Simulation summary

chalcopyrite MgSiP2; r2SCAN+rVV10; volume: 20.7 Å³/atom [lab value: volume 20.65 Å³/atom (diffraction)]
monoclinic KTa3O8 (P21/c); r2SCAN meta-GGA; volume: 13.0 Å³/atom
Ti5In2Sb (I4/mmm); r2SCAN meta-GGA; volume: 18.3 Å³/atom
skutterudite IrP3; r2SCAN meta-GGA; volume: 16.3 Å³/atom
tetragonal LaMnFeSi2 (I-4m2); r2SCAN meta-GGA; volume: 17.7 Å³/atom
rhombohedral ordered Mg0.5Cd0.5Po (R3m); r2SCAN+rVV10; volume: 37.0 Å³/atom
monoclinic K2Hf2S5 (C2/m); r2SCAN+rVV10; volume: 24.9 Å³/atom
tetragonal Ba3PbCl4F4 (P4mm); rev-vdW-DF2; volume: 22.4 Å³/atom
rhombohedral InSnBr3 (R3c); HSE06 hybrid DFT; volume: 41.3 Å³/atom
hexagonal Mn4Co3Ni3Si2 (P-6m2); r2SCAN meta-GGA; volume: 12.1 Å³/atom
monoclinic In2Ge2O7; r2SCAN meta-GGA; volume: 13.0 Å³/atom [lab value: volume 12.73 Å³/atom (300 K, diffraction)]
cubic Ho2InTe (Fm-3m); r2SCAN+rVV10; volume: 26.3 Å³/atom
orthorhombic LaCu2Sb2 (Cmcm); r2SCAN meta-GGA; volume: 22.4 Å³/atom
tetragonal Ag2BeGeS4 (I-42m); r2SCAN+rVV10; volume: 19.5 Å³/atom
orthorhombic PrMg4Ga2 (Cmmm); r2SCAN meta-GGA; volume: 22.4 Å³/atom
BiAlO3 (Pcca); HSE06 hybrid DFT; volume: 13.4 Å³/atom
CaNiGe2 (Cmcm); r2SCAN meta-GGA; volume: 18.2 Å³/atom
rhombohedral GaSnO2 (R-3m); r2SCAN meta-GGA; volume: 13.3 Å³/atom
tetragonal Nb5Se2 (I4/mmm); vdW-DF3-opt2; volume: 18.7 Å³/atom
hexagonal Ti3SiN2 (P63/mmc); DFT (PBEsol); volume: 11.1 Å³/atom
monoclinic La3RhO6 (P21/c); HSE06 hybrid DFT; volume: 14.6 Å³/atom
hexagonal CsHgTl4 (P-6m2); r2SCAN meta-GGA; volume: 35.1 Å³/atom
tetragonal MgHgCd2S4 (I-42m); r2SCAN+rVV10; volume: 24.5 Å³/atom
tetragonal NiZn4 (I4/m); r2SCAN meta-GGA; volume: 12.9 Å³/atom
monoclinic MnCoSi2 (P21); r2SCAN meta-GGA; volume: 11.1 Å³/atom
SnP (I4mm); r2SCAN meta-GGA; volume: 22.4 Å³/atom
monoclinic LaZnGa (C2/m); r2SCAN meta-GGA; volume: 22.5 Å³/atom
wurtzite-derived ZnSiN2; r2SCAN+D4; volume: 10.2 Å³/atom
monoclinic TiNb5C5 (C2/m); r2SCAN meta-GGA; volume: 11.9 Å³/atom
matlockite-type BiOBr; rev-vdW-DF2; volume: 21.3 Å³/atom [lab value: volume 20.64 Å³/atom (diffraction)]
triclinic K2SnSe3 (P-1); r2SCAN meta-GGA; volume: 33.9 Å³/atom
CuSbS3 (P21/c); r2SCAN+rVV10; volume: 23.0 Å³/atom